First-principles data

GGA-PBEsol run on SrHgF3 [R3c] finished: heat of formation = -2.55 eV atom⁻¹
SCAN run on hexagonal cadmium selenide (remark: doubtful: the differences between the cells may be largely numerical noise or rounding; without LO-TO splitting) finished: highest Γ-point phonon frequency = 186 cm⁻¹
r²SCAN+D4 run on Th2CeO6 [Immm], +0.8% uniaxial strain along [001] finished: cell volume per atom = 14.2 Å³/atom
GGA-PBE run on orthorhombic Na₂TeO₃ (sodium tellurite) [Pma2, no. 28] finished: electron band mass = 0.98 mₑ
PW91 run on tetragonal TiNbCo₄Al₂ [P-4m2, no. 115], +1% biaxial strain in the (001) plane (remark: doubtful: the average over energy may be far from the value at the Fermi level itself, and can even change the other way) finished: average DOS within approximately ±0.2 eV of the Fermi level = 0.925 states/eV per atom
r²SCAN run on Cr2OSI2 [Pmm2] finished: magnetic moment per atom = 1.00 μB per atom
GGA-PBEsol run on tetragonal WS₃ (tungsten trisulfide) [P4/nmm, no. 129] finished: total energy with respect to the P6/mmm structure = 3.87 meV atom⁻¹
GFN1-xTB (tight binding) run on trigonal Ge₆Si₅C [P3m1, no. 156], -2.4% biaxial strain in the (11-20) plane, other dimensions held finished: average DOS within approximately ±0.4 eV of the Fermi level = 0.148 states/eV per atom
GGA-PBEsol run on monoclinic La₂Ru₃Fe₃Si₄ [P2/m, no. 10] finished: cell volume per atom = 15.3 Å³/atom
GGA-PBE run on hexagonal Ti₃Co₃GeSi₂ [P-62m, no. 189], +0.8% biaxial strain in the (0001) plane finished: strain component in the direction normal to (0001) = -0.762 %
DFT-LDA run on monoclinic ordered Sn₀.₂₅Ge₀.₅Si₀.₂₅O₂ [C2/m, no. 12], +1.5% biaxial strain in the (001) plane finished: longest Sn–neighbour distance in the first coordination sphere = 2.036 Å, strain component in the direction normal to (001) = -1.605 %
GGA-PBEsol run on monoclinic YInGa₆N₈ [C2/m, no. 12] finished: heat of formation = -0.24 eV atom⁻¹
HSEsol run on tetragonal ordered PbSe₀.₅Te₀.₅ [P-4m2, no. 115] finished: computed lowest direct bandgap = 1.118 eV; vs measured: PbSe0.5Te0.5 (alloy, Fm-3m): band gap 0.3 eV (300 K, optical gap)
SevenNet-l3i5 (machine-learned potential) run on tetragonal Sr₂CaHf₃O₉ [P4/mmm, no. 123] (remark: without LO-TO splitting) finished: highest Γ-point phonon frequency = 781 cm⁻¹
GGA-PBE run on tetragonal LaSi₂NbO₈ [I-4m2, no. 119], +2.25% biaxial strain in the (001) plane, other dimensions held finished: average distance from each atom to its closest neighbor = 1.770 Å, minimum distance from La to its nearest neighbors = 2.413 Å, longest La–neighbour distance in the first coordination sphere = 2.468 Å
vdW-DF-cx run on WSnS3Se [P3m1], +2% biaxial strain in the (0001) plane finished: average DOS within approximately ±0.2 eV of the Fermi level = 0.255 states/eV per atom
GFN1-xTB (tight binding) run on α-gallium(III) oxide [R-3c, no. 167], -1% uniaxial strain along [0001] finished: elastic strain energy = 0.603 meV atom⁻¹, uniaxial normal stress (compression negative) = -1.859 GPa
GGA-PBEsol run on rhombohedral PbMg₃S₄ [R3m, no. 160] (remark: doubtful) finished: reciprocal of the direction-averaged inverse hole effective mass = 1.979 mₑ
non-SCC DFTB (tight binding) run on hexagonal SiO₂ (silica) [P6₄22, no. 181], -0.5% uniaxial strain along [11-20] finished: cell volume per atom = 13.0 Å³/atom; vs measured: unstrained SiO2 (P6222): volume 13.23 Å³/atom (diffraction)
PET-OMat-S (machine-learned potential) run on monoclinic TiSiC₂ [Cm, no. 8], -1.6% biaxial strain in the (001) plane finished: cell volume per atom = 11.7 Å³/atom
GGA-PBE run on cubic Li₄CoF₇ [F-43m, no. 216], +1.5% biaxial strain in the (001) plane, other dimensions held (remark: doubtful: the cells may differ in a second way, such as a distortion that only some of them made, so their differences needn't come from the stated change) finished: elastic strain energy = -4.448 meV atom⁻¹, average in-plane stress (tensile positive) = 1.340 GPa, average DOS within approximately ±0.4 eV of the Fermi level = 0.386 states/eV per atom, spin polarization near the Fermi level = -32.60 %
PBEsol0 run on monoclinic ordered Sn₀.₅Ge₀.₅Sb₂Te₄ [Cm, no. 8], +1% uniaxial strain along [001] (remark: doubtful: the step to a band edge, which was taken from another method's bands, may not hold here) finished: computed VBM–CBM gap = 1.16 eV
GGA-PBE run on monoclinic MgGa₂S₂Se₂ [C2, no. 5], +0.75% biaxial strain in the (001) plane finished: electron band mass = 0.21 mₑ
PBE+D3(BJ) run on β-Mg2P2O7 [C2/m], -0.8% biaxial strain in the (001) plane finished: electron band mass = 0.46 mₑ
GFN1-xTB (tight binding) run on monoclinic MoPtS₄ [C2/m, no. 12] (remark: doubtful: it relaxed to a cell whose proportions differ from the given one's by over 8%) finished: minimum optical phonon frequency ω_min at the Γ point (imaginary modes negative) = -192.2 cm⁻¹
DFT-LDA run on K2PbSnCl6 [P4/mmm] finished: reciprocal of the direction-averaged inverse hole effective mass = 0.131 mₑ
SevenNet-0 (machine-learned potential) run on tetragonal Ti₂V₂Mn₂FeCo [P4mm, no. 99] finished: G_VRH = 30.20 GPa, Hill-averaged Young's modulus = 86.47 GPa, elastic constant C11 = 244.4 GPa, elastic constant C12 = 201.5 GPa, elastic constant C13 = 173.2 GPa, elastic constant C33 = 314.7 GPa
GGA-PBEsol run on MnIrAl2 [P4/mmm] finished: minimum optical phonon frequency ω_min at the Γ point (imaginary modes negative) = 117.8 cm⁻¹
SevenNet-0 (machine-learned potential) run on rhombohedral La₂FeAlO₆ [R-3, no. 148], -1.5% uniaxial strain along [0001] finished: cell volume per atom = 11.7 Å³/atom
r²SCAN+rVV10 run on cubic InGe [F-43m, no. 216] finished: heat of formation = 0.28 eV atom⁻¹
HSE06@PBE run on InAlO3 [P63/mmc], +2% biaxial strain in the (0001) plane finished: computed VBM–CBM gap = 3.80 eV
LAK run on trigonal HfSi₃C₄ [P3m1, no. 156], at 10 GPa finished: computed lowest direct bandgap = 1.789 eV